First-principles data

L21 NbRu2Al, at 6 GPa; PET-OMAD-S (machine-learned potential); V/N: 14.0 Å3/atom; vs observed: NbRu2Al (Fm-3m) at ambient pressure: volume = 14.43 Å³/atom (diffraction)